Calculated properties

Formula  Space group  Case  Functional  Remark  Result  experiment
2H-cuprous aluminate  #194  +2.4% (0001) biaxial strain, out-of-plane dimension fixed  PBE0  -  calculated direct band gap 5.111 eV  -
Al4NPAs2  R3m  -  GFN1-xTB (tight binding)  -  elastic stiffness coefficient c44 20.74 GPa; Poisson's ratio from the Hill-averaged bulk and shear moduli 0.345; empirical-model Hv 3.788 GPa; polycrystalline P-wave velocity 5.701 km s⁻¹; shear sound speed (polycrystalline) 2.773 km s⁻¹; Θ_D (elastic) 346.1 K  -
vacancy-ordered double perovskite cesium hexaiodostannate  -  -  DFT (LDA)  -  volume per atom 40.1 Å^3/atom  volume 43.67 Å³/atom (293 K, diffraction)
ordered Ta0.2Nb0.8N  #8  +1.5% (001) biaxial strain  DFT-r2SCAN  -  calculated bandgap energy 0.00 eV  -
BiNbI8  #12  -  GW (G0W0@PBE)  -  calculated bandgap energy 0.90 eV  -
Cs2FI  #166  -  vdW-DF-cx  -  electron effective mass 0.39 m0  -
Mg4As2O9  P-3c1  -3.6% biaxial strain in the (0001) plane  PET-OMAD-S (machine-learned potential)  -  volume per atom 9.5 Å^3/atom  -
Sn3C2Ge  P3m1  -2.4% biaxial strain in the (0001) plane  revPBE+D3(BJ)  -  volume per atom 19.1 Å^3/atom  -
NiAu7  #225  -  PET-OMat-S (machine-learned potential)  -  lowest optical phonon frequency at Γ (imaginary shown as negative) 32.67 cm⁻¹  -
Li2TaNbO6  R-3  +0.8% biaxial strain in the (0001) plane  SevenNet-l3i5 (machine-learned potential)  -  energy relative to the unstrained structure 0.983 meV/atom; mean in-plane stress σ_∥ (positive = tensile) 1.772 GPa  -
Na2PdC2  #164  -2% (0001) biaxial strain  GLLB-SC  -  electron effective mass 0.30 m0  -
Pb2VO2F5  #2  -  PBE+U  -  largest atomic spin magnetic moment 0.000 Bohr magnetons  -
wurtzite gallium(III) arsenide  #186  -2.4% strain along [1-100], no Poisson relaxation  DFT-PBEsol  -  energy relative to the unstrained structure 5.673 meV/atom; σ (uniaxial, tension positive) -3.296 GPa  -
ordered Cd0.5Hg0.5Te  #156  -3% [11-20] uniaxial strain  Stillinger-Weber (force field)  without LO-TO splitting  maximum zone-center phonon frequency (no LO-TO splitting) 200 cm⁻¹  -
K3MoBr6  #225  -  DFT-r2SCAN  -  calculated bandgap energy 2.39 eV  -
ZrTe2 (zirconium ditelluride)  #164  -  rev-vdW-DF2  -  DOS near E_F (about ±0.2 eV) 0.294 states/eV per atom; average Fermi velocity 4.483 10⁵ m/s  -
SnCdO2  Aem2  on the lattice of SnGeO2  rev-vdW-DF2  -  calculated direct band gap 1.815 eV  -
ordered Al0.5Ga0.5P  #160  -  PET-OMat-S (machine-learned potential)  without LO-TO splitting  maximum zone-center phonon frequency (no LO-TO splitting) 428 cm⁻¹  -
Ba2HfO4  #139  -  GW (G0W0@PBE)  -  calculated direct band gap 4.877 eV  -
sinoite (disilicon dinitride oxide)  -  +1.2% (010) biaxial strain  HSE06@PBE  -  calculated bandgap energy 6.29 eV  -
CaC2-type strontium dicarbide  -  -1.5% [110] uniaxial strain  DFT-r2SCAN  without LO-TO splitting  maximum zone-center phonon frequency (no LO-TO splitting) 1907 cm⁻¹  unstrained SrC2 (I4/mmm): highest zone-centre phonon 1847 cm⁻¹ (powder, Raman)
In2Ga2AlSb5  #160  +0.75% (0001) biaxial strain  DFT-r2SCAN  without LO-TO splitting  maximum zone-center phonon frequency (no LO-TO splitting) 315 cm⁻¹  -
perovskite SrBiO3  -  +3% (001) biaxial strain  PET-OMAD-S (machine-learned potential)  -  volume per atom 15.9 Å^3/atom  unstrained SrBiO3 (P21/c): volume 15.38 Å³/atom (diffraction)
CaSnF4  #129  -  PBE+D3(BJ)  -  volume per atom 15.2 Å^3/atom  -